Computed values

Q: What does DFT-PBEsol give for Sr2CrReO6 (Fm-3m) (remark: doubtful)?
A: The lattice constant a is 7.713 Å, the density is 7.374 g/cm³ and the mean distance to the nearest neighbour is 2.080 Å.
As measured, it has a = 7.815 Å (powder, X-ray diffraction).

Task: estimate the DFT-PBEsol result for a free-standing 2D crystal of WS2 (+1% biaxial strain in its plane).
Answer: calculated band gap 1.79 eV